Calculated properties

With r2SCAN, we obtain for MgIr3 in #194 a net magnetic moment μ of 0.0 μB/atom.
With HSE06, we obtain for Mo2SeS3 in #156 a calculated minimum direct band gap of 1.62 eV.
With r2SCAN+rVV10, we obtain for the (100) surface of La2Te in Pnma a workfunction of 3.2 eV.
Calculations on CuBe2GaS4 in #121 with derived from AMSET without the carriers' screening of phonons (r2SCAN's bands fitted to HSE06's, with spin-orbit coupling), and from the phonons' Boltzmann equation (r2SCAN) yield a p-type zT_max at 600 K with κ_lat extrapolated from 300 K of 0.082.
With r2SCAN, we obtain for Cu2HgGeTe2S2 in C2 a mass density of 6.22 g/cm3 and a cohesive energy of 3.06 eV per atom.
With r2SCAN+rVV10, we obtain for La3AlSi2 in #63 an E_f of -0.7 eV per atom.
Calculations on SnTe2 in #122 with G0W0 from r2SCAN (with r2SCAN's spin-orbit coupling added) yield a calculated smallest direct gap from G0W0 with spin-orbit coupling of 0.92 eV and a calculated offset of the smallest direct gap above the band gap in G0W0 with SOC of 0.30 eV.
Calculations on CdZnTe2 in #122 with Boltzmann equation in r2SCAN+rVV10 yield a coherence fraction κC/(κP + κC) at 300 K from r2SCAN BTE calculations of 2.00 %, a κ_lat anisotropy (most conductive over least conductive direction) at T = 300 K in r2SCAN with a dispersion correction of 1.09, a vdW-corrected r2SCAN phonon thermal conductivity κph in the direction of poorest heat conduction at 300 K of 5.08 W m⁻¹ K⁻¹, an average frequency-normalised phonon broadening at 300 K from r2SCAN including dispersion interactions of 1.5 % and a mean κ_lat at T = 300 K obtained by solving the phonon Boltzmann equation with r2SCAN force constants of 5.38 W m⁻¹ K⁻¹. Measurements on Cd0.5Zn0.5Te (alloy, F-43m) find a thermal conductivity of 2.473 W/(m K) (295 K, photopyroelectric diffusivity and effusivity).
Calculations on BaLa2PdO5 in #127 with r2SCAN yield an atomic volume of 16 Å^3/atom.
With r2SCAN, we obtain for LiTl4F5 in I4/m a calculated minimum direct band gap of 2.85 eV.
With r2SCAN, we obtain for Pb3Ti2O7 in #36 a mass density of 8.23 g/cm3, an energy relative to competing phases of 44 meV atom⁻¹ and a cohesive energy of 5.43 eV per atom.
Calculations on ErNi2Si2 in #139 with r2SCAN (remark: 4f moments left out) yield a net magnetic moment μ of 0.0 μB/atom.
Calculations on SmCuIn2 (130) in #63 with r2SCAN yield a workfunction of 3.7 eV.
Calculations on Ga2SeS in #62 with r2SCAN+rVV10 yield an atomic volume of 23 Å^3/atom.
Calculations on LiV4O5F7 in #1 with r2SCAN+U yield an E_f of -2.8 eV per atom.
With r2SCAN+rVV10, we obtain for the (102) surface of CuZn2GaS4 in I-42m a surface formation energy of 0.7 J/m^2.
With r2SCAN, we obtain for ScNiRhSi3 in I4/mmm an E_f of -0.8 eV per atom.
With r2SCAN+rVV10, for the best-conducting or the mean polarisation, we obtain for Ca3Ga11 in Immm a lowest plasmon energy for the electric field along the most conductive direction or averaged over directions of 13.49 eV.
With r2SCAN, for the best-conducting or the mean polarisation, we obtain for L21 Co2MnAl (remark: above a zero of ε1 at 0.84 eV that is too damped to count) a lowest plasmon energy for the electric field along the most conductive direction or averaged over directions of 17.01 eV.
With ensemble Monte Carlo (on r2SCAN's valleys corrected by HSE06), we obtain for chalcopyrite AgAlTe2 an average electron velocity over the first 50 nm at 100 kV/cm of 3.31 10⁷ cm/s and an electron drift velocity at 100 kV/cm of 0.57 10⁷ cm/s.
With r2SCAN+rVV10, we obtain for TbNiIn2 (021) in #63 (NSP calculation) a workfunction of 3.9 eV.
Calculations on GaAl7O12 in #148 with r2SCAN yield a bulk modulus B0 of 254 GPa.
With r2SCAN+rVV10, we obtain for Ba3BiBO3 (11-24) in #194 a surface formation energy of 0.8 J/m^2.
With HSE06, we obtain for KNa3Hf2O6 in P63/mcm a calculated minimum direct band gap of 5.34 eV.